Computed values

Calculations on Mn₂AuSnS₄ in #121 with vdW-DF-C09 yield an average DOS within approximately ±0.2 eV of the Fermi level of 0.556 states/eV per atom and a maximum spin magnetic moment on a single atom of 3.728 μ_B.
Calculations on Cd3Zn5S4Se4 in P3m1 (at 2 GPa) with HSE06 yield a calculated lowest direct bandgap of 1.819 eV and a reciprocal of the direction-averaged inverse hole effective mass of 0.444 m_e.
With PET-OMat-S (machine-learned potential), we obtain for NbWCoCu in Pmm2 (remark: without LO-TO splitting) a maximum zone-center phonon frequency (no LO-TO splitting) of 256 cm⁻¹.
Calculations on ordered RuRhCuAl₀.₅Ga₀.₅ in #99 with PBEsol yield a crystallographic density D_x of 10.17 g cm⁻³, an average nearest-neighbor distance of 2.540 Å, a lattice parameter along the a axis of 2.950 Å, a lattice parameter c of 11.85 Å and an average nearest-neighbor distance at the 8-coordinate Rh site of 2.557 Å.
With PET-OMat-S (machine-learned potential), we obtain for IrCo₂Ni₂ in #12 a lowest optical phonon frequency at Γ (imaginary shown as negative) of 128.2 cm⁻¹.
Calculations on Ni₂Ru₇ in #71 with LDA yield an average DOS within approximately ±0.2 eV of the Fermi level of 1.179 states/eV per atom.
With PBEsol, we obtain for Y₂MnRu₂ in #71 a net magnetic moment μ of 0.59 μB per atom.
Calculations on ordered Ba₀.₅Sr₀.₅ZrO₃ in #51 (Pmma order with 67% unlike pairs) with MACE-MPA-0 (machine-learned potential) yield a max. Γ phonon freq. (computed cell) of 745.4 cm⁻¹ and a total energy with respect to the Imm2-ordered phase of 3.969 meV atom⁻¹.
Calculations on Cs3RbK2As2 in P3m1 with r2SCAN yield a CBM effective mass of 0.18 m_e.
With PBEsol, we obtain for IrCo₅Ag₂ in #38 (-1% uniaxial strain along [001]) a lattice parameter along the a axis of 4.195 Å, a lattice parameter b of 5.474 Å, a lattice parameter c of 8.790 Å, a crystallographic density D_x of 11.56 g cm⁻³, an average nearest-neighbor distance of 2.459 Å and a smallest first-neighbour distance of cobalt of 2.373 Å.
Calculations on cubic K₃AlF₆ (-1% biaxial strain in the (001) plane) with HSEsol yield a calculated energy gap of 8.53 eV.
Calculations on Y₂C electride (-1.5% biaxial strain in the (10-10) plane) with SevenNet-l3i5 (machine-learned potential) yield a V/N of 22.6 Å3/atom. In experiments on unstrained Y2C (R-3m), the volume is 22.71 Å³/atom (diffraction).
Calculations on YV₂Ru₃ in #123 (at 6 GPa) with r²SCAN-L yield a calculated energy gap of 0.00 eV.
With PET-OMat-S (machine-learned potential), we obtain for TiNb₃Co₈ in #156 a lowest optical phonon frequency at Γ (imaginary shown as negative) of 51.61 cm⁻¹.
With HSE06, we obtain for Sr3SiSe in Imma a calculated lowest direct bandgap of 0.956 eV.
With r²SCAN+D3(BJ), we obtain for Ge3H10Cl2N2O4 in P-1 (remark: doubtful: it includes the strain energy of another functional's geometry) a ΔE_f of -0.05 eV atom⁻¹.